DFT results

## spinel cadmium chromium sulfide, ferromagnetic configuration
LAK results
magnetization M: 0.86 μB per atom
measured: CdCr2S4 (Fd-3m): net moment 0.857 μB/atom (at 2 K, by SQUID magnetometry, on a single crystal)